Computed values

At the r2SCAN+rVV10 level, KBa4Sr3Bi3Te3(13-41) surface (R3, no. 146) shows a surface energy per unit area of 0.63 J m⁻². At the r²SCAN level, CaIrO3 (P21/m, no. 11) shows a shear modulus G of 77 GPa and a Young's modulus (Y) of 201 GPa. According to r²SCAN, RbRu2O6 (Fd-3m, no. 227) has a ρ of 4.98 g/cc, a ΔE vs. competing phases of 23 meV/atom, a cohesive energy Ec of 4.57 eV per atom and a DOS at EF of 0.33 per eV per atom. At the r²SCAN level, LaTiClF6 (P63/mmc, no. 194) shows a computed band gap of 2.77 eV. According to HSE, Zn3Ge7P6 (I-43m, no. 217) has a computed minimum direct energy gap of 1.32 eV, a ρ of 4.43 g/cc and a ΔE vs. competing phases of 7 meV/atom. According to DD-r2SCANH, Si39C41 (I-4m2, no. 119) has a computed band gap of 1.48 eV. In the lab, N2O4 (Im-3) shows a volume of 12.94 Å³/atom (100 K, diffraction). At the r2SCAN+rVV10 level, alpha-N2O4 shows an atomic volume of 12.2 A^3/atom. According to r²SCAN, AlPO4 (Cmcm) has a magnetization M of 0.00 μB/atom. According to r2SCAN+rVV10, Rh3SbTe2 (Cmcm, no. 63) has an atomic volume of 19.5 A^3/atom. At the r²SCAN level, MgGeP2 (I-42d, no. 122) shows an atomic volume of 22.0 A^3/atom. According to HSE, Ba3Ge4Se (I4/mcm, no. 140) has a computed minimum direct energy gap of 0.83 eV and a computed SOC-corrected band gap of 0.84 eV. According to r²SCAN, Sc3AsS3 (P41, no. 76) has a magnetization M of 0.00 μB/atom. At the r²SCAN level, PrIrGe (P4/nmm) shows a ρ of 10.46 g/cc and a DOS at EF of 0.38 per eV per atom. According to HSE, ordered In0.8Ga0.2Te (Cm, no. 8) has a computed minimum direct energy gap of 1.07 eV and a computed SOC-corrected band gap of 0.95 eV. According to r²SCAN, BaRh6SiAs3 (P-6m2, no. 187) has a shear modulus G of 72 GPa and a Young's modulus (Y) of 190 GPa. According to HSE, Sr3Lu2Si3O12 (Ia-3d) has an atomic volume of 13.0 A^3/atom.